- monoclinic (NH4)2Cu(PO3F)2·2H2O (C2/m, monoclinic): r²SCAN+rVV10 atomic volume 9 A^3/atom [experiment: volume = 8.93 Å³/atom (293 K, diffraction)]
- monoclinic Ba2InPaS6 (P2_1/c, monoclinic): r²SCAN+rVV10 atomic volume 26 A^3/atom
- tetragonal Ba2Zn4SnGe3 (P-4m2, tetragonal): DFT (r2SCAN) atomic volume 23 A^3/atom
- monoclinic K2LiMnO4 (C2/m, monoclinic): r²SCAN+U atomic volume 15 A^3/atom
- BaMg2Bi2 (I4/mmm): r²SCAN+rVV10 atomic volume 32 A^3/atom [experiment: BaMg2Bi2 (P-3m1): volume = 33.63 Å³/atom (diffraction)]
- triclinic Ni2RhTe4 (P-1, triclinic): DFT (r2SCAN) atomic volume 22 A^3/atom
- orthorhombic HfTi3 (Pmmn, orthorhombic): DFT (r2SCAN) atomic volume 19 A^3/atom
- Sr3YbIrO6 (R-3c): DFT (r2SCAN) atomic volume 14 A^3/atom